DyBO₃ (dysprosium borate) in P2₁2₁2₁ by PBE => mean atomic volume 10 Å³/atom
Cs3PbF5 in P63mc by HSE06 => calculated smallest valence-to-conduction band separation at the same k-point 5.89 eV
ZrCuTlS₃ in Cmcm by r2SCAN => calculated density 5.81 g/cm3, energy relative to competing phases -29 meV/atom, energy of cohesion 4.60 eV/atom
Tl4BaSnTe4 in R-3m by Slack's formula on r2SCAN+rVV10's elastic constants => Slack-model lattice thermal conductivity κL at room temperature 0.8 W/m-K
Co₂FeB in I4̄ by PBE => calculated density 8.12 g/cm3, energy relative to competing phases 39 meV/atom, energy of cohesion 5.49 eV/atom, DOS at the Fermi level 0.89 per eV per atom
LiNa₂Sb in F4̄3m by HSE06 => calculated band gap 1.3 eV
MgH2F4 in P21/c by r2SCAN+rVV10 => ε(0) 4
AuRb₄Cl₅ in C2/m by HSE06 => calculated smallest valence-to-conduction band separation at the same k-point 5.34 eV
Re₃MoHf₂ in P6₃/mmc by PBE => G-modulus 66 GPa, Young's modulus 181 GPa
ordered Rb₀.₅Na₀.₅InTe₂ in I422 by r2SCAN => calculated density 5.05 g/cm3, energy relative to competing phases 20 meV/atom, energy of cohesion 2.77 eV/atom
GaCuRb₂I₆ in P1 by r2SCAN+rVV10 => net spin moment 0.0 μ_B/atom
ScTi4Si3 in Cmcm by PBE => net spin moment 0.0 μ_B/atom
Rh₆PaAs₄ in P6̄m2 by PBEsol with the coupling to phonons => linear specific heat coefficient 27.70 mJ/(mol K²)
Ga₆Sr₂Li₁₁ in R3̄m by r2SCAN => calculated density 3.07 g/cm3, energy relative to competing phases 48 meV/atom, energy of cohesion 2.27 eV/atom, DOS at the Fermi level 0.33 per eV per atom
BaCs₂F₄ in Pbca by HSE06 => heat of formation -3.2 eV/atom
ZnFe3O6 in R3 by r2SCAN+U => calculated smallest valence-to-conduction band separation at the same k-point 0.76 eV
NiCr₂O₄ (nickel chromite) in C2/m by r2SCAN => calculated density 5.29 g/cm3, energy relative to competing phases 27 meV/atom, energy of cohesion 5.33 eV/atom [observed: NiCr2O4 (spinel, Fd-3m): density = 5.27 g/cm³]
BeCoB in Cmcm by r2SCAN => heat of formation -0.2 eV/atom
Ni₉O₁₀ in Cmmm by r2SCAN+U => heat of formation -1.1 eV/atom
Er2RhGe2 in C2/m by PBE => mean atomic volume 20 Å³/atom
Bi₂B₂O₃Te₃ in R32 by r2SCAN+rVV10 => G-modulus 14 GPa, Young's modulus 37 GPa
FeCsO₂ in Ima2 by r2SCAN+U => heat of formation -1.8 eV/atom
Pd₂V in Immm, no spin by r2SCAN => heat of formation -0.3 eV/atom
BaAuSn in P63/mmc by r2SCAN => calculated density 7.81 g/cm3, energy of cohesion 3.68 eV/atom, DOS at the Fermi level 0.78 per eV per atom
MgTi10H8 in R-3m by PBE => heat of formation -0.3 eV/atom
MoMn₂Ge in I4/mmm by r2SCAN => net spin moment 0.0 μ_B/atom
NaCs₂P in R3m by r2SCAN+rVV10 => calculated density 3.45 g/cm3, energy relative to competing phases 17 meV/atom, energy of cohesion 1.93 eV/atom
FeMnRbF₆ in F4̄3m, transition: Curie by r2SCAN+U fit to orders, mean field => mean-field TC from exchange constants fitted to the energies of magnetic configurations 448 K
Fe₄La₃SrO₁₂ in Pm by r2SCAN+U => heat of formation -2.7 eV/atom
Eu₂Si in Pnma by PBE => mean atomic volume 29 Å³/atom [observed: volume = 30.87 Å³/atom (diffraction)]
Fe₄Ac₃LaO₁₂ in Im3̄m by r2SCAN+U => calculated density 8.22 g/cm3, energy relative to competing phases 26 meV/atom
MnO2 in R-3m by PBE => heat of formation -1.6 eV/atom [observed: MnO2 (phase not stated): formation enthalpy = -525 kJ/mol]